DFT results

NiSnP (P21/c, monoclinic), (010) facet, no spin; r2SCAN meta-GGA; work function 4.67 eV
NdRe2Si2B (P4/mmm, tetragonal); r2SCAN meta-GGA; bulk modulus 187 GPa
RbLuZnS3 (Cmcm); r2SCAN+rVV10; theoretical band gap 3.03 eV
La2Sn5 (Cmmm, orthorhombic); r2SCAN meta-GGA; formation energy -0.64 eV per atom
SrHfSb2 (R-3m); r2SCAN+rVV10; net magnetic moment 0.00 μB per atom
CsCl-type strontium oxide; r2SCAN+rVV10; density 5.84 g/cm³; energy above competing phases 358 meV/atom; cohesive energy 5.08 eV/atom [measured: SrO (Fm-3m): cohesive energy 5.18 eV per atom (with the zero-point motion left in, extrapolated to 0 K, from enthalpies of formation and atomisation); SrO (cubic, Fm-3m): density 5.1 g/cm³ (298 K)]
Sc3Zr4N8 (C2/m); r2SCANh; volume 12.4 Å³ per atom
gamma-lithium aluminum oxide; r2SCAN meta-GGA; shear modulus 55 GPa; Young's modulus 139 GPa
Sm2Rh3Zn (R-3m); r2SCAN meta-GGA; volume 18.0 Å³ per atom
SrAlSiN3 (Cc); HSE06 hybrid DFT; formation energy -1.33 eV per atom
ZrCuSn (Pnma, orthorhombic), (010) facet; r2SCAN meta-GGA; surface energy 1.53 J/m²
potassium yttrium pyrophosphate (KYP2O7) (Cmcm, orthorhombic); r2SCAN+U, at the ground state's structure; estimated depth of Ce³⁺'s 5d level below the conduction band 0.92 eV
GeSi2O6 (C2/c, monoclinic); HSE06 hybrid DFT; theoretical least direct gap 6.76 eV; theoretical band gap with spin-orbit coupling 6.68 eV; density 2.79 g/cm³; energy above competing phases 21 meV/atom
BaAg2Mn(AsO4)2 (P-3, trigonal); r2SCAN+rVV10; net magnetic moment 0.00 μB per atom
Cr3Si-type Mo3Sn; GGA-PBEsol; net magnetic moment 0.00 μB per atom
SrMgPt (Pnma, orthorhombic), (001) facet; r2SCAN meta-GGA; surface energy 0.81 J/m²
LuBiO2 (R-3m, rhombohedral), (01-12) facet; r2SCAN meta-GGA; surface energy 0.78 J/m²
Ag2MgSiS4 (Pc); the study of doping limits (r2SCAN, against HSE06's band edges); p-type doping limit above the valence-band top 0.50 eV; n-type doping limit below the conduction-band bottom 1.52 eV; higher doping limit 1.52 eV
KAg3Mn(CN)6 (P312, trigonal); r2SCAN meta-GGA; net magnetic moment 0.00 μB per atom
MgB9N (R-3m, rhombohedral), point defect Mn_B; r2SCAN, against HSE06's band edges; defect's donor level, below the conduction-band bottom 1.10 eV; defect's acceptor level, above the valence-band top 2.30 eV; defect's deepest level, from the nearer band edge 1.10 eV; peak of the defect's emission 0.94 eV; defect's classical barrier to capture 0.67 eV
TiBi2 (I4/mcm); r2SCAN meta-GGA; net magnetic moment 0.00 μB per atom
Cu2GaBS4 (I-4); HSE06 hybrid DFT; theoretical band gap 3.10 eV
LiTi2O4 spinel, neutral point defect v_O, O-rich; r2SCAN meta-GGA; formation energy 6.32 eV
CaCu5-type SrPt5, (11-21) facet; r2SCAN meta-GGA; surface energy 1.61 J/m²
Ba4ZrO6 (R-3c, rhombohedral); DD-RSH-CAM with spin-orbit coupling; theoretical excess of the least direct gap over the band gap by DD-RSH-CAM 0.00 eV
MnPt8 (I4/mmm), (411) surface; r2SCAN meta-GGA; surface energy 1.90 J/m²
ordered Mg0.5Cd0.5Po (R3m, rhombohedral); r2SCAN meta-GGA; formation energy -0.57 eV per atom
LaSn (Cmcm, orthorhombic), no spin; r2SCAN meta-GGA; density 6.62 g/cm³; cohesive energy 4.52 eV/atom; states at Fermi level 0.724 per eV per atom
Zr2Ni3Si4 (Cmce); GGA-PBEsol; shear modulus 103 GPa; Young's modulus 262 GPa
BaCaTi2O6 (Fm-3m); r2SCAN meta-GGA; net magnetic moment 0.00 μB per atom
ordered AgIn0.5Ga0.5O2 (P-3m1, trigonal); HSE06 hybrid DFT; theoretical least direct gap 2.76 eV; theoretical band gap with spin-orbit coupling 1.75 eV; density 7.19 g/cm³; energy above competing phases 48 meV/atom
(N3S4)(NO3) (P21/c); r2SCAN+rVV10; net magnetic moment 0.00 μB per atom